BaTe3 (space group P-42_1m, tetragonal), (100) slab, 15.8 Å slab / PBE+D3 / IP 4.95 eV
AlYO3 (space group R32, rhombohedral), neutral Y vacancy (VY), cell size N_atoms = 40 / PBE0 / calculated largest gap near E_F 3.710 eV / calculated HOMO-LUMO gap 2.586 eV / cell spin magnetic moment 3 Bohr magnetons / highest spin moment of any atom 0.496 Bohr magnetons
montroydite (HgO) (space group Pnma), neutral Hg vacancy, 32-atom cell / HSE06@PBE / calculated HOMO-LUMO gap 1.622 eV
beta-PbO (space group Pbcm, orthorhombic), freestanding sheet, 2 layers thick / DFT-r2SCAN / electron affinity χ 2.14 eV
Bi3SbSeTe5 (space group Cm), sheet, 2 layers / r2SCAN+rVV10 / average nearest-neighbor distance ⟨d_NN⟩ 2.981 angstrom / vertical distance between the top and bottom atoms 17.96 angstrom / mean layer spacing 10.39 angstrom
vacancy-ordered double perovskite Cs2TeBr6 (space group Fm-3m, cubic) / DFT-PBEsol / cell volume per atom 35.8 Å³ per atom [measured: volume = 35.71 Å³/atom (diffraction)]
B1 LiCl, (110) slab, 8.9 Å slab / HSE06@PBE / calculated minimum direct band gap 6.256 eV [measured: bulk LiCl (Fm-3m): band gap = 9.4 eV]
PbCd (space group R-3m, rhombohedral), (11-20) slab, 8.5 Å slab / DFT-PBEsol / average nearest-neighbor distance ⟨d_NN⟩ 3.126 angstrom / height difference between the highest and lowest nuclei in the film 6.860 angstrom / minimum distance between any two atoms 3.070 angstrom
AgLi2Br3 (space group C2/m, monoclinic), (010) slab, 18.0 Å slab / PBE+D3 / IP 5.72 eV
tetragonal ZrO2 / MACE-MPA-0 (machine-learned potential) / cell volume per atom 11.8 Å³ per atom [measured: volume = 11.13 Å³/atom (diffraction)]
ordered Ge0.75Sn0.25 (space group P3m1, trigonal) / BLYP / electronic DOS in a window of about ±0.4 eV centered on the Fermi energy 0.094 states/eV per atom
SnSi2O6 (space group C2, monoclinic), Ga-on-Sn substitution (GaSn), 1-in-4 replacement / DFT-PBEsol / cell spin magnetic moment 1 Bohr magnetons / highest spin moment of any atom 0.135 Bohr magnetons
ZnLiN, thin film exposing the (110) face, thickness of about 10 Å, with substitution of the outermost Li by In / rVV10 / electron affinity χ 3.51 eV
C15 Bi2K, Y-on-K substitution (YK), 1-in-8 replacement / DFT-PBEsol / cell parameter a 9.366 angstrom / mean dopant–neighbour distance over the 16 closest atoms 3.870 angstrom / atomic volume change ΔΩ/Ω_0 -0.830 %
Cu3In2ScO6 (space group C2/m, monoclinic) / MACE-MPA-0+D3(BJ) (machine-learned potential) / cell volume per atom 13.7 Å³ per atom
InZrN2 (space group P4/mmm, tetragonal) / PET-MAD-S 1.6 (machine-learned potential) / Debye temperature from elastic constants 548.2 K
Bi2Sb4Se6Te3 (space group C2/m, monoclinic) / PET-OMat-S+D3(BJ) (machine-learned potential) / min. optical phonon freq. at Γ (imag. as negative) 38.87 cm⁻¹
Sn6CuAu5 (space group P-3m1, trigonal) / DFT-PBE / min. optical phonon freq. at Γ (imag. as negative) 27.71 cm⁻¹
ordered Sc0.8In0.2N (space group R-3m, rhombohedral), neutral N vacancy (VN) (site 1 of 3), relative to the pure elements, supercell of 30 atoms / DFT (LDA) (remark: doubtful: it includes the strain energy of another functional's geometry) / ΔE_f 4.06 eV
Pd3PtZr4Si3Ge (space group Pm, monoclinic) / DFT-PBE / enthalpy of formation -1.02 eV/atom
Ti2HfCN2 (space group Imm2), (010) surface, 4.3 Å film / DFT-PBEsol / average nearest-neighbor distance ⟨d_NN⟩ 2.089 angstrom / height difference between the highest and lowest nuclei in the film 2.350 angstrom / minimum distance between any two atoms 2.060 angstrom
SnGeSiN4 (space group I2_12_12_1, orthorhombic), Ce-on-Sn substitution (CeSn), 1-in-4 replacement / DFT-PBEsol (remark: doubtful) / atomic volume change ΔΩ/Ω_0 -1.118 %
ZrTiC2 (space group R-3m), (11-20) surface, 6.4 Å film / DFT-r2SCAN / electron work function 3.29 eV
calcite (CaCO3), neutral Ca vacancy (VCa), cell size N_atoms = 40 / WC / cell spin magnetic moment 2 Bohr magnetons / highest spin moment of any atom 0.093 Bohr magnetons
SnZnO3 (space group C2/m, monoclinic), (100) slab, 19.0 Å slab / HSE06@PBE / calculated VBM–CBM gap 2.24 eV [measured: SnZnO3 (phase not stated): band gap = 3.5 eV (1e+20 carriers per cm³)]
MgZn2Te3 (space group Cm), Al substituting for Mg (site 2 of 2), 16.7% Al / DFT-PBEsol / calculated largest gap near E_F 1.258 eV / calculated HOMO-LUMO gap 0.000 eV
Ti2ZrHfS8 (space group Pm, monoclinic), Bi-on-Ti substitution (BiTi) (site 1 of 2), 1-in-4 replacement / DFT-PBEsol / energy of substitution 3.93 eV
CaSrAsI (space group Pmm2, orthorhombic), neutral Sr vacancy (VSr), cell size N_atoms = 32 / DFT-r2SCAN / calculated largest gap near E_F 0.907 eV / calculated HOMO-LUMO gap 0.907 eV
GaSc2N3 (space group Cmc2_1, orthorhombic), (100) slab, 16.1 Å slab / DFT-HSE06 / calculated minimum direct band gap 1.861 eV
beta-GaSe (space group P6_3/mmc, hexagonal), freestanding sheet, 2 layers thick / PBE0@PBE / electron affinity χ 3.29 eV [measured: GaSe (phase not stated): electron affinity = 3.35 eV]
AlLi (space group R-3m, rhombohedral), Sn-on-Al substitution (SnAl), +2% (111) epitaxial strain, dopant fraction 1/16 / DFT-PBEsol / cell parameter a 4.558 angstrom / unit-cell parameter c 11.01 angstrom / mean dopant–neighbour distance over the 8 closest atoms 2.865 angstrom / atomic volume change ΔΩ/Ω_0 0.811 %
Ti3NbSi4 (space group Pmmm, orthorhombic), neutral Nb vacancy (VNb), cell size N_atoms = 32 / revPBE / electronic DOS in a window of about ±0.4 eV centered on the Fermi energy 0.645 states/eV per atom